Calculated properties

PBE predicts that TaCs₃Te₄ (Cmc2₁) has an E_form of -0.8 eV/atom.
r2SCAN predicts that AlTlS₂ (C2/c) has a calculated density of 4.78 g/cm³, an energy relative to the most stable decomposition products of 28 meV per atom and a cohesive energy per atom of 3.92 eV/atom.
r2SCAN gives Pd₂NiMn₃As₃ (Amm2) a calculated electronic band gap of 0.0 eV.
PBE predicts that VTaTiB₆ (R3m) has an E_form of -0.8 eV/atom.
r2SCAN gives Mn₂TmGe (Cmcm) (remark: 4f moments left out) a maximum local magnetic moment of 3.75 μB, a volume magnetization μ0M of 0.00 T and an abs(P(EF)) of 0.0 %.
PBE gives Re₂WB (Cmcm) an atomic volume of 13 Å³ per atom.
HSE06 predicts that AuRbBr₃ (I4/mmm) has a calculated smallest direct gap of 0.65 eV.
r2SCAN predicts that Mo₃Fe₂N₆ (P6₃22) has a calculated density of 7.16 g/cm³, an energy relative to the most stable decomposition products of -6 meV per atom, a cohesive energy per atom of 5.42 eV/atom and a Fermi-level density of states of 0.05 per eV per atom.
r2SCAN predicts that SrAlSiH (P3m1) has an ε_elec from r2SCAN of 11.30.
r2SCAN predicts that Gd₃BO₃S₃ (P1̄) (remark: the magnetic order is undecided) has a maximum local magnetic moment of 6.92 μB, a volume magnetization μ0M of 0.00 T and an E(lowest non-FM order) − E(FM) of -2 meV per magnetic atom.
r²SCAN+U predicts that Ti₃Li₅O₈ (F222) has a calculated smallest direct gap of 0.89 eV.
HSE06 predicts that AlLuO₃ (R3̄c) has a calculated electronic band gap of 7.0 eV.
r²SCAN+rVV10 predicts that In₅NaSe₅S₃ (R3m) has an E_form of -0.8 eV/atom.
r2SCAN predicts that Cu₃K₄O₄ (Immm) has a net magnetization of 0.0 μB/atom.
r²SCAN+D4 predicts that S₂Br₄O₃ (P1̄) has an atomic volume of 26 Å³ per atom.
r²SCAN+rVV10 predicts that CsPdF5 (Immm) (no spin) has a calculated density of 4.36 g/cm³ and a cohesive energy per atom of 3.41 eV/atom.
LAK predicts that Be₂MgAs₂ (P3̄m1) has a calculated Eg,dir − Eg (LAK) of 2.13 eV.
r²SCAN+U+rVV10 predicts that FeBrCl₂ (C2/c) has a net magnetization of 0.0 μB/atom.
r²SCAN+rVV10 gives PaNF2 (Cmcm) a calculated density of 7.49 g/cm³, an energy relative to the most stable decomposition products of 319 meV per atom and a cohesive energy per atom of 6.37 eV/atom.
r2SCAN gives CuCl (P21) (no spin) an E_form of -0.5 eV/atom. When CuCl (F-43m) is measured, the formation enthalpy is -137 kJ/mol (298 K).
HSE06 gives Li₄GeO₅ (P2₁) a calculated smallest direct gap of 4.48 eV.
r2SCAN gives Al₂CaSr₅O₈F₂ (Fmm2) an ε_elec from r2SCAN of 3.20.
PBE gives IrCa₃Si (Pmc2₁) an atomic volume of 26 Å³ per atom.
HSE06 gives BiBO₂F₂ (P2₁) a calculated smallest direct gap of 5.47 eV, a calculated density of 6.43 g/cm³ and an energy relative to the most stable decomposition products of 52 meV per atom.
HSE06 predicts that CdLiKTe₂ (I4̄m2) has a calculated smallest direct gap of 2.23 eV.
HSE06 predicts that BaP₂ (C2/c) has a calculated smallest direct gap of 1.41 eV.
HSE06 gives alpha-CsSb a calculated electronic band gap of 1.1 eV. Measurements on it find a band gap of 0.8 eV.
r2SCAN gives Cu₃Ir₂Os₃ (P6̄m2) an E_form of 0.0 eV/atom.
r²SCAN+rVV10 gives BaSe (Cmcm) (gap: G0W0, wavelength: 589, thickness: 500) a calculated EP at the smallest direct gap of 0.00 eV.
HSEsol predicts that alpha-HfNBr has a calculated smallest direct gap of 3.16 eV, a calculated density of 6.93 g/cm³ and an energy relative to the most stable decomposition products of 17 meV per atom.
r²SCAN0 predicts that cubic perovskite CaRbF₃ has an atomic volume of 17 Å³ per atom. Experiment gives CaRbF3 (Pm-3m) a volume of 17.56 Å³/atom (diffraction).
HSE06 predicts that ScNbO₆Te (P3) has a net magnetization of 0.0 μB/atom.